Formula; Symmetry; System; Theory; Remark; Result; measured
tetragonal GaGe₂Re₂; I4/mmm; -; optB86b-vdW; -; mean atomic volume 14.6 A^3/atom; -
orthorhombic OsSSe; Pca2₁; -; r²SCAN; -; heat of formation -0.37 eV/atom; -
orthorhombic germanium dioxide; Pbca; -; HSE06; -; "calculated minimum direct band gap 4.19 eV; density 6.02 g/cm³"; "GeO2 (rutile, P42/mnm): band gap = 4.68 eV (10 K, optical absorption); GeO2 (α, tetragonal, P42/mnm): density = 6.239 g/cm³ (293 K)"
(110)-oriented tetragonal BeCu₄MgSi₂Te₈ surface; P-4; -; r2SCAN+rVV10; may be polar; surface energy 0.55 J/m^2; -
monoclinic CdGa₄Sb₄Te₄Zn₃; Cm; -; r2SCAN+rVV10; -; magnetic moment 0.00 μB/atom; -
(100)-oriented tetragonal chromium tantalate surface; I4₁md; -; RPBE; -; adsorption energy of atomic carbon at the GGA-RPBE level 5.75 eV; -
tetragonal tantalum oxytribromide; P4₂/mnm; -; r2SCAN+rVV10; -; magnetic moment 0.00 μB/atom; -
In7GaGe7O24(CO4); P1; -; r²SCAN; -; heat of formation -1.76 eV/atom; -
BaMnO2; P3121; (0001) surface; r2SCAN+U; -; surface energy 0.97 J/m^2; -
(201)-oriented monoclinic Ag₃SbTe₄ surface; C2/m; -; r2SCAN+rVV10; -; surface energy 0.51 J/m^2; -
CaGeO3; I41/a; (001) surface, another cut; r²SCAN; may be polar; surface energy 1.38 J/m^2; -
rhombohedral Ir₄O₁₅Sr₇; R32; -; r²SCAN; -; "modulus of elasticity in shear 34 GPa; modulus of elasticity in tension 92 GPa"; -